As [Pm-3m] | DFT-LDA | volume 19.2 Å³/atom; vs experimental value: As (R-3m): volume = 21.30 Å³/atom (4 K, diffraction)
PbO (lead(II) oxide), isolated sheet | GLLB-SC | mean electron effective mass 0.41 m_e
ThCu2Si2 [P4/nmm] | DFT (PBEsol) | formation energy -0.60 eV/atom
WO₂Cl₂ (tungsten dichloride dioxide) [Pmc2₁], ε_[100] = -3%, uniaxial | rev-vdW-DF2 (remark: doubtful) | mean electron effective mass 0.68 m_e
Au4In7Sb [R3m] | SevenNet-0 (machine-learned potential) | lowest optical phonon at the zone centre (negative if imaginary) 13.49 cm⁻¹
ordered AlSeCl₀.₅Br₀.₅ [Pmm2], +2.4% equibiaxial strain in (001), other strain components zero | GW (G₀W₀@PBE) | theoretical band gap 2.70 eV
ordered CoPtSi₀.₅Ge₀.₅ [P-6m2] | DFT (PBE) | net magnetic moment 0.38 μB/atom
baddeleyite (zirconia) | DFT (PBEsol) | formation energy -3.52 eV/atom; vs experimental value: formation enthalpy = -1080 kJ/mol (monoclinic, 298 K)
RuRhAl [I4mm] | PET-OMat-S (machine-learned potential) | bulk modulus 207 GPa
CuSbCl2I2 [P3m1], at 2 GPa | PBE+D3(BJ) | density of states within about 0.2 eV of the Fermi level 0.601 states/eV per atom
cubic dititanium carbide, biaxially strained by -1% in the (001) plane | SevenNet-0 (machine-learned potential) | volume 13.3 Å³/atom
K₂NiO₂ [I4/mmm] | DFT (PBE) (remark: doubtful: it includes the strain energy of another functional's geometry) | formation energy -1.17 eV/atom